DFT results

Within DFT (PBEsol), KSnAs [P63mc] is found to have a theoretical band gap of 0.39 eV. Experiment gives it a band gap of 0.65 eV (powder, diffuse reflectance).